Computed values

ScGe (space group No. 63), As substitutional on Ge (As_{Ge}), with 25% arsenic
functional: r2SCAN
a: 3.898 Å
b lattice parameter: 10.16 Å
cell length c: 3.854 Å
mean distance between the dopant and its 9 nearest neighbours: 2.838 Å
atomic volume change ΔΩ/Ω0: 0.152 %

LiCeCu2P2, (11-20) film, about 8 Å thick
functional: BEEF-vdW
DOS within ~0.2 eV of EF: 0.641 states/eV per atom
electron spin polarization in an energy window around EF: 91.84 %
maximum local spin moment: 1.021 μ_B

Zr3Se2Te4 (space group No. 164), Bi substitutional on Zr (Bi_{Zr}) (next to 6 Te), 1 of 12 replaced
functional: PET-MAD-S 1.6 (machine-learned potential)
remark: doubtful: it includes the strain energy of another functional's geometry
substitutional energy: 3.3 eV

Au2GeSb (space group No. 166)
functional: SCAN+rVV10
DOS within ~0.2 eV of EF: 0.404 states/eV per atom
average Fermi velocity: 10.83 10⁵ m/s

Ba2P (space group No. 227), (001) surface plane, 13.1 Å thick
functional: MS-PBEl
work function φ: 2.1 eV

ScHf2Co4Si4 (space group No. 12), Zr substitutional on Hf (Zr_{Hf}), 1 of 6 replaced
functional: r2SCAN+SOC
remark: doubtful: it includes the strain energy of another functional's geometry
substitutional energy: 0.0 eV

CsSnSe3 (space group No. 2)
functional: r2SCAN
average volume per atom: 36 A^3/atom

Ca3Ir4Si4 (space group No. 121), Cu substitutional on Ir (Cu_{Ir}), 1 of 12 replaced
functional: r2SCAN
DOS within ~0.4 eV of EF: 0.319 states/eV per atom

PbTe2 (space group No. 205), (001) surface plane, 3.8 Å thick
functional: LDA
remark: doubtful
work function φ: 4.4 eV

KAgSe (space group No. 129), neutral Ag-site vacancy (V_{Ag}), 24-atom supercell, referenced to the pure elements
functional: PBEsol
formation energy: 0.5 eV

La2BiO2 (space group No. 139)
functional: r2SCAN
a: 4.073 Å
cell length c: 14.23 Å
experimental value: a = 4.084 Å (powder)

WSnS2Se2, Te substituting for Se (2-fold site) in a sheet, 8.33% Te
functional: LDA
remark: doubtful
work function φ: 5.9 eV

Ti3Ir (space group No. 71), (010) surface plane, 8.8 Å thick
functional: LDA
work function φ: 4.0 eV

HgZn3S3Se (space group No. 160), (11-20) surface plane, 9.8 Å thick
functional: BEEF-vdW
remark: doubtful: it includes the strain energy of another functional's geometry
surface formation energy: 0.3 J/m2

GeSi11C2 (space group No. 8), B substitutional on C (B_{C}) (site 1 of 2), 1 of 6 replaced
functional: r2SCAN
DOS within ~0.4 eV of EF: 0.090 states/eV per atom

SnGeSeTe (space group No. 160)
functional: PBEsol
a: 4.179 Å
cell length c: 20.92 Å
mass density: 6.264 g/cm^3
mean distance to the closest neighbouring atom: 2.853 Å
minimum nearest-neighbour distance: 2.851 Å